1. sulvanite Cu3NbS4 in P-43m: MACE-MPA-0 (machine-learned potential) (remark: without LO-TO splitting) highest Γ-point phonon frequency 408 1/cm; vs expt.: highest zone-centre phonon = 440 cm⁻¹ (infrared reflectivity)
2. ZrTa2C3 in P-3m1, +1.6% uniaxial strain along [0001]: PET-OMAD-S (machine-learned potential) (remark: without LO-TO splitting) highest Γ-point phonon frequency 665 1/cm
3. ZnTe in F-43m, +2.4% biaxial strain in the (001) plane: r2SCAN (remark: without LO-TO splitting) highest Γ-point phonon frequency 169 1/cm; vs expt.: unstrained ZnTe (zinc blende, F-43m): highest zone-centre phonon = 177 cm⁻¹ (single crystal, 300 K, off-resonance Raman)
4. chalcopyrite GaCuTe₂, -0.8% biaxial strain in the (001) plane: PBE (remark: without LO-TO splitting) highest Γ-point phonon frequency 197 1/cm